| crystal | space group | system | method | remark | result | experiment |
|---|---|---|---|---|---|---|
| Mg₂CdZnO₄ | P3m1 | - | DFT (PBE) | - | calculated smallest direct gap 1.017 eV | - |
| 2H-MoTe2 | P63/mmc | +2% biaxial strain in the (0001) plane | rev-vdW-DF2 | - | lattice constant a 3.605 Å; lattice constant c 13.92 Å; density 7.446 g/cm³; mean distance to the nearest neighbour 2.745 Å; shortest distance from Mo to its first shell of neighbours 2.745 Å; longest distance from Mo to its first shell of neighbours 2.745 Å | unstrained MoTe2 (hexagonal, P63/mmc): density 7.7 g/cm³ (298 K); unstrained MoTe2 (trigonal prismatic coordination, P63/mmc): a = 3.517 Å |
| TiIrBr6 | C2/c | - | PET-OMat-S+D3(BJ) (machine-learned potential) | - | volume 26.3 Å³/atom | - |
| CaTe | P6₃/mmc | - | DFT (PBEsol) | - | lowest optical phonon at the zone centre (negative if imaginary) 84.60 cm⁻¹ | - |
| ordered Cd₀.₂₅Mg₀.₇₅Te | P4̄m2 | - | DFT (PBEsol) | - | density 4.298 g/cm³; mean distance to the nearest neighbour 2.790 Å; lattice constant a 4.571 Å; lattice constant c 12.87 Å; mean distance from the Mg site to its 4 nearest neighbours 2.789 Å | - |
| WPtSe4 | P3m1 | - | r2SCAN+rVV10 | - | volume 21.7 Å³/atom | - |
| Ca₅OSe₄ | I4/mmm | - | DFT (PBEsol) | - | hole mass (harmonic mean over directions) 0.421 m_e | - |
| ordered GaTe₀.₁₂₅Se₀.₈₇₅ | P3m1 | - | PBE+D3(BJ) | - | hole mass (harmonic mean over directions) 0.277 m_e | - |
| SrBiO₂I | Cmcm | under biaxial strain of -0.5% in the (010) plane | DFT (PBE) | - | energy relative to the unstrained cell 0.401 meV/atom; mean in-plane stress, positive in tension -0.538 GPa | - |
| MgZn3O4 | I-42m | -1.5% biaxial strain in the (100) plane | PET-OMat-S (machine-learned potential) | - | volume 12.2 Å³/atom | - |
| LaS | Fm-3m | on the lattice of LaSe | DFT (PBEsol) | - | density of states within about 0.2 eV of the Fermi level 0.636 states/eV per atom; mean Fermi velocity 6.382 10⁵ m/s; shear modulus (Hill average) 34.63 GPa; Young's modulus (Hill average) 85.34 GPa; elastic constant C11 128.7 GPa; elastic constant C12 15.30 GPa | - |
| ZrVS4 | P-3m1 | - | PBE+D3(BJ) | - | magnetic moment 0.17 μB/atom | - |
| CaMnAsBi | I4/mmm | under biaxial strain of +4.5% in the (001) plane | r2SCAN meta-GGA | - | calculated band gap 0.00 eV | - |
| Ga₄P₂AsSb | P4̄2m | - | PBE+SOC | doubtful: the gap is so narrow that the bands may be crossed or inverted | calculated smallest direct gap 0.071 eV | - |
| CuFeSn2O6 | R3 | - | DFT (PBE) | - | formation energy -1.20 eV/atom | - |
| GaPt₇ | Fm3̄m | - | DFT (PBEsol) | - | volume 14.9 Å³/atom | - |
| MgZrRuSn | F4̄3m | - | DFT-LDA | - | density of states within about 0.2 eV of the Fermi level 0.450 states/eV per atom; mean Fermi velocity 3.488 10⁵ m/s | - |
| Ba₂SrTi₃O₉ | P3m1 | uniaxial [11̄00] strain of +1% | DFT (PBE) | - | energy relative to the unstrained cell 0.289 meV/atom; uniaxial stress, positive in tension 0.805 GPa | - |
| BaZrO₂ | R3m | uniaxial [0001] strain of -2% | DFT (PBEsol) | doubtful | density of states within about 0.2 eV of the Fermi level 0.316 states/eV per atom | - |
| TiSi | P6₃/mmc | - | DFT (PBE) | - | mean Fermi velocity 3.050 10⁵ m/s; energy relative to the Cmmm structure 153.2 meV/atom; shear modulus (Hill average) 39.50 GPa; Young's modulus (Hill average) 105.5 GPa | TiSi (Pnma): Young's modulus 264 GPa (polycrystal, nanoindentation at 50 mN) |
| rock-salt TiN | Fm-3m | - | DFT (PBEsol) | - | volume 9.3 Å³/atom | volume 9.49 Å³/atom (diffraction) |
| MoAs | I4₁md | - | SevenNet-0 (machine-learned potential) | - | volume 16.4 Å³/atom | - |
| LiMg₃Gd₄Cd₄ | Amm2 | - | PBE+U | - | lattice constant a 9.637 Å; lattice constant b 6.061 Å; lattice constant c 10.27 Å | - |
| ScCu₃In₂O₆ | C2/m | - | MACE-MPA-0 (machine-learned potential) | - | formation energy -1.67 eV/atom | - |